Simulation summary

Compound; Space group; Case; Method; Remark; Result; experimental value
TiHfCN; Pmm2; -; r2SCAN+SOC; -; "density of states within about 0.2 eV of the Fermi level 0.576 states/eV per atom; mean Fermi velocity 2.840 10⁵ m/s"; -
Zr2As; I4/mmm; -; MS-B86bl; -; density of states within about 0.2 eV of the Fermi level 0.599 states/eV per atom; -
AlNbZrC; P3̄m1, trigonal; -; HSE06 hybrid DFT; -; density of states within about 0.2 eV of the Fermi level 0.253 states/eV per atom; -
NiO₂F; C222₁, orthorhombic; -; DFT (PBEsol); -; "density of states within about 0.2 eV of the Fermi level 0.560 states/eV per atom; shear modulus (Hill average) 45.06 GPa; Young's modulus (Hill average) 117.5 GPa; Poisson's ratio (Hill average) 0.304; longitudinal speed of sound in a polycrystal 5.735 km/s; transverse speed of sound in a polycrystal 3.043 km/s"; -
In₃BN₂P₂; P4̄m2, tetragonal; -; BEEF-vdW; -; density of states within about 0.2 eV of the Fermi level 0.118 states/eV per atom; -
Ga2AlN2P; P3m1; -2% biaxial strain in the (11-20) plane; r2SCAN meta-GGA; -; "density of states within about 0.2 eV of the Fermi level 0.045 states/eV per atom; Drude plasma energy (mean over directions) 1.534 eV; resistivity times mean free path, ρλ (mean over directions) 117.0 10⁻¹⁶ Ω m²; energy relative to the unstrained cell 10.79 meV/atom; mean in-plane stress, positive in tension -6.457 GPa"; -
W₂TiC₂; Immm, orthorhombic; -; DFT-LDA; -; density of states within about 0.2 eV of the Fermi level 0.398 states/eV per atom; -
AlMo₃Nb₃Ta; R3, rhombohedral; -; DFT-LDA; -; density of states within about 0.2 eV of the Fermi level 0.643 states/eV per atom; -
Ni₂PdIrGe₂; P4mm, tetragonal; -; DFT-LDA; -; density of states within about 0.2 eV of the Fermi level 0.401 states/eV per atom; -
NbO; P4/nmm; -; DFT (PBEsol); -; "density of states within about 0.2 eV of the Fermi level 0.706 states/eV per atom; mean Fermi velocity 3.666 10⁵ m/s"; -
Pd₅Co; P6̄2m, hexagonal; under biaxial strain of +2.25% in the (101̄0) plane; LDA (VWN); -; "density of states within about 0.2 eV of the Fermi level 1.464 states/eV per atom; spin polarisation near the Fermi level -66.40 %; largest spin moment on one atom 2.188 μB"; -
MoNbGe₄; C2/m, monoclinic; -; WC; -; density of states within about 0.2 eV of the Fermi level 0.320 states/eV per atom; -
tetragonal Fe2B; I4/mcm; -; SOGGA; -; "density of states within about 0.2 eV of the Fermi level 0.838 states/eV per atom; spin polarisation near the Fermi level -10.19 %; largest spin moment on one atom 1.671 μB"; ordered moment 1.9 μB (tetragonal CuAl2-type, for Fe)
VTaSi₂As₂; P4mm, tetragonal; -; r2SCAN meta-GGA; -; density of states within about 0.2 eV of the Fermi level 0.231 states/eV per atom; -
MoHfB₂; Amm2, orthorhombic; lattice fixed to that of TaMoB₂; r2SCAN+SOC; -; density of states within about 0.2 eV of the Fermi level 0.137 states/eV per atom; -
CrMo₃; Immm, orthorhombic; under biaxial strain of +2% in the (001) plane; WC; -; "density of states within about 0.2 eV of the Fermi level 0.728 states/eV per atom; mean Fermi velocity 5.719 10⁵ m/s"; -
Mn₂SrSb₂; P3̄m1, trigonal; under biaxial strain of +1% in the (0001) plane; DFT (PBEsol); not the ground state; "density of states within about 0.2 eV of the Fermi level 1.242 states/eV per atom; spin polarisation near the Fermi level -51.82 %; largest spin moment on one atom 3.305 μB; energy relative to the unstrained cell 1.497 meV/atom; mean in-plane stress, positive in tension 0.752 GPa"; -
TiNbCN; P6̄m2, hexagonal; -; AM05; -; density of states within about 0.2 eV of the Fermi level 0.463 states/eV per atom; -
AlZr₂Sc; I4̄m2, tetragonal; -; SCAN; -; "density of states within about 0.2 eV of the Fermi level 0.734 states/eV per atom; mean Fermi velocity 2.483 10⁵ m/s"; -
Hf₂Ge; I4/mcm, tetragonal; -; r2SCAN meta-GGA; -; "density of states within about 0.2 eV of the Fermi level 0.367 states/eV per atom; Drude plasma energy (mean over directions) 3.838 eV; Drude plasma energy (in the basal plane) 2.926 eV; Drude plasma energy (along c) 5.201 eV; resistivity times mean free path, ρλ (mean over directions) 18.19 10⁻¹⁶ Ω m²; resistivity times mean free path, ρλ (in the basal plane) 28.29 10⁻¹⁶ Ω m²"; -
BaPd2Al3; P6/mmm; on the lattice of BaCu2Al3; r2SCAN meta-GGA; -; "density of states within about 0.2 eV of the Fermi level 0.637 states/eV per atom; Drude plasma energy (mean over directions) 5.429 eV; Drude plasma energy (in the basal plane) 5.037 eV; Drude plasma energy (along c) 6.139 eV; resistivity times mean free path, ρλ (mean over directions) 10.91 10⁻¹⁶ Ω m²; resistivity times mean free path, ρλ (in the basal plane) 11.58 10⁻¹⁶ Ω m²"; -
SnCdNaK; F4̄3m, cubic; -; DFT (PBEsol); -; "density of states within about 0.2 eV of the Fermi level 0.135 states/eV per atom; shear modulus (Hill average) 13.05 GPa; Young's modulus (Hill average) 33.33 GPa; elastic constant C11 42.78 GPa; elastic constant C12 15.94 GPa; elastic constant C44 12.81 GPa"; -
CuO; P42/mmc; +1.5% biaxial strain in the (100) plane; r2SCAN+rVV10; -; "density of states within about 0.2 eV of the Fermi level 0.561 states/eV per atom; mean Fermi velocity 2.922 10⁵ m/s; energy relative to the unstrained cell 4.365 meV/atom; mean in-plane stress, positive in tension 4.717 GPa"; -
GaMoB₄; Immm, orthorhombic; -; HSE06 hybrid DFT; -; density of states within about 0.2 eV of the Fermi level 0.304 states/eV per atom; -